ordered Ge₀.₅Si₂.₅N₄ (space group No. 82), neutral missing N atom (next to 1 Ge and 2 Si), 28-site supercell; GGA-PBEsol; avg. 1NN radial relaxation around the defect (+ outward, − inward): -0.092 Å; largest host-atom relaxation distance: 0.343 Å
C15 NaAu₂, neutral Na-on-Au antisite, 24-site supercell; r²SCAN+D3(BJ); DOS near EF (about ±0.4 eV): 0.248 states/eV per atom
TiSiO₄(0 1 0) (space group No. 65), 12.7 Å thick layer; rSCAN; computed bandgap energy: 1.42 eV
Bi2Te3 (space group R-3m), neutral Bi vacancy, 35-atom cell, Te-rich; PBE+D4 (remark: doubtful: it includes the strain energy of another functional's geometry); ΔEf: 1.98 eV
GeSi2N4 (space group Cc), C substituting for N (site 4 of 4), 1 in 16; HSE (remark: doubtful); computed largest Eg near the Fermi energy: 2.390 eV
GaInNSb(112̄0) (space group No. 156), 7.7 Å thick layer; RPBE+D3 (remark: doubtful: it includes the strain energy of another functional's geometry); E_surf: 0.24 J m-2
NiCoSi₄ (space group No. 166); r²SCAN+rVV10; DOS near EF (about ±0.4 eV): 0.167 states/eV per atom
ordered SnSe₀.₅Te₀.₅(112̄0) (space group No. 166), 4.4 Å thick layer; GGA-PBE; average nearest-neighbor distance: 2.832 Å; slab thickness between the outermost nuclei: 2.134 Å; shortest interatomic distance d_min: 2.778 Å
gray antimony (Sb), (0001) surface plane, 18.4 Å thick layer; GGA-PBEsol; E_surf: 0.29 J m-2
B20 CoGe (space group No. 198); GGA-PBE; cell parameter a: 4.636 Å [lab value: a = 4.637 Å (cubic B20 (FeSi type), powder, earlier published value)]
Hf6Al2CN (space group C2/m), neutral Al-on-Hf antisite (next to 1 C and 1 N), 30-atom cell; r²SCAN; largest host-atom relaxation distance: 0.149 Å
RhSi(0 1 0) (space group No. 14), 9.2 Å thick layer; GGA-PBE; average nearest-neighbor distance: 2.389 Å; slab thickness between the outermost nuclei: 7.510 Å; shortest interatomic distance d_min: 2.331 Å
wurtzite InN(101̄0) (space group No. 186), 12.4 Å thick layer; r²SCAN; computed smallest direct gap: 0.352 eV [lab value: bulk InN (P63mc): band gap 0.7 eV (approximate)]
CoNi2Cu (space group P4mm); EAM (force field); VRH shear modulus G: 74.93 GPa; polycrystalline Young's modulus (Hill): 195.0 GPa; elastic stiffness coefficient c11: 290.0 GPa; elastic stiffness coefficient c12: 67.50 GPa; elastic stiffness coefficient c13: 135.1 GPa; elastic stiffness coefficient c33: 216.7 GPa
PbMgLi₂(0001) (space group No. 194), 13.0 Å thick layer; RPBE; E_surf: 0.24 J m-2
ordered InP₀.₂₅As₀.₇₅ (space group No. 25); WC; computed electronic gap between occupied and empty levels: 0.000 eV
CuCo₉ (space group No. 38); GGA-PBE; magnetic moment per atom: 1.46 Bohr magnetons per atom
hcp Au (space group P63/mmc), Cd substituting for Au, 1 in 36; MACE-MPA-0 (machine-learned potential); substitution energy E_sub: -0.52 eV
PbSb₂Te₄ (space group No. 166); rev-vdW-DF2; E_form: -0.20 eV per atom
SnS₂(0 0 1) (space group No. 227), 13.2 Å thick layer; PW91 (remark: doubtful: it includes the strain energy of another functional's geometry); E_surf: 0.30 J m-2
NbTaCN (space group No. 160); MACE-MPA-0 (machine-learned potential); cell volume per atom: 11.2 Å^3/atom
In₃YN₄ (space group No. 221); r²SCAN+rVV10; alloy formation enthalpy from the Fm3̄m parent compounds YN and InN: 33.17 meV per atom
ThAsTe (space group No. 129); LDA; computed bandgap energy: 0.00 eV
NiPtSi₂(0 1 0) (space group No. 26), 11.7 Å thick layer; GGA-PBE; average nearest-neighbor distance: 2.335 Å; slab thickness between the outermost nuclei: 10.41 Å; shortest interatomic distance d_min: 2.286 Å